DFT results

PBEsol gives rock-salt NaF [No. 225] (-1% biaxial strain in the (111) plane) a direction-averaged optical dielectric constant of 1.888, a polarization-averaged long-wavelength refractive index of 1.374 and a birefringence Δn (ne − no) of 0.000. In the lab, unstrained NaF (Fm-3m) shows an electronic permittivity of 1.72 and a refractive index of 1.326 (single crystal, visible).
PBEsol gives SrPbF4 [No. 123] a wavenumber of the lowest-lying optical phonon at the Brillouin zone centre (negative if imaginary) of 75.78 cm⁻¹.
SevenNet-l3i5 (machine-learned potential) predicts that Cu4BiAs3S4 [No. 6] (-0.8% biaxial strain in the (001) plane) has an average volume per atom of 20.8 Å3/atom.
PBE gives β-quartz GeO2 a theoretical density of 3.435 g/cm^3, a mean nearest-neighbour distance of 1.753 Å, a unit-cell parameter a of 5.428 Å, a unit cell dimension c of 5.947 Å and an average nearest-neighbor distance at the 4-coordinate Ge site of 1.753 Å. When GeO2 (tetragonal, P42/mnm) is measured, the density is 6.239 g/cm³ (298 K).
PBEsol predicts that MgY2NiLi [Cmmm] has an E_f of -0.18 eV atom⁻¹.
PET-OMat-S+D3(BJ) (machine-learned potential) gives Ga5AlN6 [P3m1] (-1% biaxial strain in the (0001) plane) an energy relative to the unstrained structure of 3.033 meV per atom and a mean biaxial stress (tension positive) of -4.408 GPa.
PBE+D3(BJ) gives ordered AlSe0.25S0.75 [No. 187] an E_f of -0.85 eV atom⁻¹.
PET-OMAD-S (machine-learned potential) gives In3I2Br [No. 187] an E_f of -0.55 eV atom⁻¹.
PBE gives HfSiC2 [No. 186] (+1.5% biaxial strain in the (0001) plane) a unit-cell parameter a of 3.358 Å, a unit cell dimension c of 11.10 Å, a theoretical density of 7.067 g/cm^3, a mean nearest-neighbour distance of 1.985 Å, a minimum first-shell coordination distance d_min of C of 1.899 Å and a longest C bond length in the first coordination shell of 2.213 Å.
MACE-MPA-0 (machine-learned potential) predicts that Mn6Pt5Cu [No. 47] (-0.8% biaxial strain in the (010) plane) has an energy relative to the unstrained structure of 0.727 meV per atom and a mean biaxial stress (tension positive) of -0.995 GPa.
PBE+D3 gives CuBiS2 [No. 38] an E_f of -0.20 eV atom⁻¹. Experimentally, CuBiS2 (Pnma) has a formation enthalpy of -138.2 kJ/mol (298 K, EMF).
rigid-ion Morse (force field) predicts that rutile SnO2 [P42/mnm] (-1% biaxial strain in the (110) plane) has an average volume per atom of 11.8 Å3/atom. In the lab, unstrained SnO2 (P42/mnm) shows a volume of 11.91 Å³/atom (diffraction).
HSE06@PBE gives Mg3Cd3S5Se [No. 156] (+4.5% shear strain between [1-100] and [11-20]) a theoretical electronic band gap of 2.44 eV.
MACE-MPA-0 (machine-learned potential) predicts that RuIr [No. 166] has a total-energy difference E − E_P4/mmm of 20.54 meV per atom.
PBE gives CsTlPb2F6 [R3] a unit-cell parameter a of 6.897 Å, a unit cell dimension c of 16.41 Å, a theoretical density of 6.380 g/cm^3, a mean nearest-neighbour distance of 2.508 Å, a minimum first-shell coordination distance d_min of Cs of 3.045 Å and a longest Cs bond length in the first coordination shell of 3.193 Å.
LDA predicts that a 2D sheet of GeSb2Se2Te2 (remark: doubtful) has an electron affinity χ of 4.12 eV.
PBEsol gives InYAl2N4 [No. 111] an E_f of -0.98 eV atom⁻¹.
LDA gives Y2Sc2Al3N7 [No. 166] (remark: doubtful: the gap is so narrow that the bands may be inverted) an electron band mass of 0.29 mₑ.
RPBE predicts that CaLa3As3S [No. 187] has a reciprocal of the direction-averaged inverse hole effective mass of 0.338 mₑ.
HSEsol predicts that a 2D sheet of ordered GaSbS1.5Te1.5 (on the lattice of Sc2Sb2S3Te3) (remark: doubtful) has an electron affinity χ of 4.65 eV.
PBEsol gives ZnMnTe2 [Cm] (remark: doubtful) an electron band mass of 1.50 mₑ.
GLLB-SC predicts that WMoS2Se2 [P3m1] (at 1 GPa) has a reciprocal of the direction-averaged inverse hole effective mass of 0.794 mₑ.
rVV10 gives BiTeCl [P63mc] (+1.5% uniaxial strain along [0001], other dimensions held) a wavenumber of the lowest-lying optical phonon at the Brillouin zone centre (negative if imaginary) of 18.96 cm⁻¹.
PBE gives a sheet of HfSe2 (+0.8% uniaxial strain in its plane, at right angles to a shortest lattice vector) an electron affinity χ of 5.06 eV.